DFT results

wolframite InTaO$_{4}$ by G0W0 with the Bethe-Salpeter equation (from r2SCAN) (remark: estimated for the indirect exciton, with the direct one at 5.25 eV) -> calculated G0W0+BSE optical gap 5.05 eV
PbSb2O6-type SrSb$_{2}$O$_{6}$ (P-31m, no. 162) by G0W0 with the Bethe-Salpeter equation (from r2SCAN) (remark: estimated for the indirect exciton, with the direct one at 5.36 eV) -> calculated G0W0+BSE optical gap 5.10 eV [experiment: band gap = 5.0 eV (powder, optical)]